Within DFT (LDA), Bi2TiFeO6 (Amm2) is found to have a largest on-site spin moment of 3.678 μ_B.
Within DFT (r2SCAN), glaserite-type V2YK3O8 is found to have a largest on-site spin moment of 0.000 μ_B.
monoclinic Sn2CoFe (P2/m, No. 10) was studied in DFT-PBE, where its largest on-site spin moment equals 1.790 μ_B.
Within DFT-PBEsol, Nd2O3 (P-3m1) is found to have a largest on-site spin moment of 2.825 μ_B. Measurements on Nd2O3 (P-3m1) find an ordered moment of 1.87 μB (trigonal A-type, ceramic, for Nd, 0.28 K, neutron powder diffraction).